When TaNb2N3 (space group No. 155) is calculated with HSE06 hybrid DFT (remark: doubtful: the step to a band edge, which was taken from another method's bands, may not hold here), the calculated VBM–CBM gap is 0.00 eV.

When a (10-10) slab of PdNi (space group No. 164) (film thickness 4.6 Å) is calculated with DFT (PBEsol), the calculated VBM–CBM gap is 0.00 eV.

When the (100) surface of HInO2 (space group Pmn21) (8.2 Å film) is calculated with AM05, the calculated direct band gap is 1.503 eV. Measurements on HInO2 (Pmn21) find an optical gap of 3.7 eV (at an unstated temperature, by diffuse reflectance, on a powder).

When a (001)-oriented film of KO4Cl (~7 Å thick, outermost O replaced by Se) is calculated with LAK, the valence band maximum below the vacuum level is 6.03 eV.

When a sheet of InSbSe3 (space group R3m) (1 layer) is calculated with PBE+D3(BJ), the average nearest-neighbor distance is 2.766 Å, the separation of the outermost nuclei along the surface normal is 6.590 Å and the lattice parameter a is 3.992 Å.

When neutral antisite Ni on the Ta sublattice in TiTaNi4 (space group No. 216) (relative to the pure elements, supercell of 24 atoms) is calculated with SevenNet-l3i5 (machine-learned potential), the defect formation energy is 0.22 eV.

We ran DFT (PBE) on a (111) slab of gamma′-Ni3Ga (film thickness 6.2 Å) and found that its average nearest-neighbor distance is 2.490 Å, its film thickness (nucleus to nucleus) is 4.303 Å and its shortest interatomic distance d_min is 2.479 Å.

We ran DFT (PBEsol) on a (110) slab of SiCO4 (space group No. 20) (film thickness 4.4 Å) and found that its calculated VBM–CBM gap is 6.24 eV.

When a neutral O interstitial defect in GeSi3 (space group No. 115) (32 atoms per supercell) is calculated with DFT (PBEsol), the largest displacement of a host atom is 0.427 Å.

We ran DFT (PBEsol) on N substituting for O (next to 1 Ti and 1 Zr) in Pb2ZrTiO6 (space group P4mm) (16.7% N) and found that its lattice parameter a is 3.894 Å, its lattice constant c is 8.947 Å, its doped-site bond distance d_avg, averaged over the 2 nearest neighbours is 2.235 Å and its relative variation of the volume per atom is 1.082 %.

We ran PET-OMat-S (machine-learned potential) on a neutral H interstitial defect in Co2PtNi (space group No. 47) (relative to the pure elements, supercell of 32 atoms) and found that its defect formation energy is 0.42 eV.

When a (100) slab of Ga4AlP5 (space group No. 82) (film thickness 8.7 Å) is calculated with PBE+D3 (remark: doubtful: it includes the strain energy of another functional's geometry), the surface energy σ is 1.30 J/m^2.